Calculated properties

| crystal | space group | method | remark | result | measured |
|---|---|---|---|---|---|
| LaNdO3 | P3m1 | MACE-MPA-0 (machine-learned potential) | - | formation energy from the elements -3.55 eV/atom | - |
| CaI2 | Pnnm | r2SCAN meta-GGA | - | theoretical direct band gap 3.981 eV | - |
| ordered Hf0.5Ti0.5O2 | P-4m2, #115 | DFT (PBE) | doubtful: it includes the strain energy of another functional's geometry | formation energy from the elements -3.17 eV/atom | HfTiO4 (orthorhombic alpha-PbO2 type, disordered, Pbcn): formation enthalpy -2034 kJ/mol (powder, 298 K, oxide-melt solution calorimetry with tabulated oxide enthalpies) |
| Ba2MgNi4Ge4 | Cmcm, #63 | DFT (PBE) | - | formation energy from the elements -0.48 eV/atom | - |